Simulation summary

Calculations on neutral antisite B on the P sublattice in wurtzite boron phosphide in #186 (calculated in a cell of 48 atoms) with GFN1-xTB (tight binding) yield a calculated width of the largest electronic gap close to EF of 2.417 eV and a calculated electronic gap between occupied and empty levels of 0.000 eV. When undoped BP (zinc blende, F-43m) is measured, the band gap is 2.0 eV. With HSE06@PBE, we obtain for SrB4S7 in Pmn21 a calculated width of the largest electronic gap close to EF of 3.780 eV and a calculated electronic gap between occupied and empty levels of 3.780 eV. With revPBE, we obtain for a C dopant on a N site (next to 2 In, 3 Sc and 1 Y) in InN4Sc2Y in #119 (site fraction 1/16) a calculated width of the largest electronic gap close to EF of 0.440 eV and a calculated electronic gap between occupied and empty levels of 0.000 eV. Calculations on a Cl dopant on a S site in sulvanite-type copper tantalum sulfide (dopant: Cl, 25%) with PBEsol yield a calculated width of the largest electronic gap close to EF of 0.621 eV and a calculated electronic gap between occupied and empty levels of 0.000 eV. When undoped Cu3TaS4 (P-43m) is measured, the optical gap is 2.7 eV (at an unstated temperature, by optical absorption).